AlB2N3 [No. 186] / HSE06 / calculated maximum bandgap in the neighbourhood of the Fermi energy: 5.194 eV / calculated energy separation between the highest filled and lowest empty states: 5.194 eV
Hf2ZrTiO8 [C2/m], neutral Zr-on-Hf antisite, 36-atom cell / r2SCAN / calculated maximum bandgap in the neighbourhood of the Fermi energy: 2.992 eV / calculated energy separation between the highest filled and lowest empty states: 2.992 eV
15R-SiC, substitutional Cd impurity at the Si site (Cd(Si)) (site 5 of 5), 1 of 35 replaced / HSE06 / calculated maximum bandgap in the neighbourhood of the Fermi energy: 2.007 eV / calculated energy separation between the highest filled and lowest empty states: 0.141 eV / M_tot per cell: 2 μ_B / largest local magnetic moment (spin contribution): 0.272 μ_B; vs experiment: undoped SiC (15R, R3m): band gap = 3.0 eV (indirect)
triclinic Ag2Mo2O7 / HISS (remark: doubtful: the cell isn't fully relaxed) / calculated maximum bandgap in the neighbourhood of the Fermi energy: 4.157 eV / calculated energy separation between the highest filled and lowest empty states: 4.157 eV; vs experiment: band gap = 2.63 eV (diffuse reflectance)
Ca2NiTe4O10Cl2 [No. 2] / DD-RSH-CAM / calculated maximum bandgap in the neighbourhood of the Fermi energy: 5.556 eV / calculated energy separation between the highest filled and lowest empty states: 5.556 eV / largest local magnetic moment (spin contribution): 1.840 μ_B
Lu2C3N6 [No. 155], substitutional S impurity at the N site (S(N)), 1 of 24 replaced / HSE12 (remark: doubtful: the cell isn't fully relaxed) / calculated maximum bandgap in the neighbourhood of the Fermi energy: 2.656 eV / calculated energy separation between the highest filled and lowest empty states: 2.656 eV / M_tot per cell: 1 μ_B / largest local magnetic moment (spin contribution): 0.171 μ_B
Cd8SSeTe6 [No. 8], neutral Te vacancy (V(Te)) (site 5 of 6), simulation box of 32 atoms / evGW0@PBEsol / calculated maximum bandgap in the neighbourhood of the Fermi energy: 1.175 eV / calculated energy separation between the highest filled and lowest empty states: 1.175 eV
MgCd5S6 [No. 146], substitutional Zn impurity at the Cd site (Zn(Cd)) (site 3 of 3), 1 of 20 replaced / PBEsol / calculated maximum bandgap in the neighbourhood of the Fermi energy: 1.442 eV / calculated energy separation between the highest filled and lowest empty states: 1.442 eV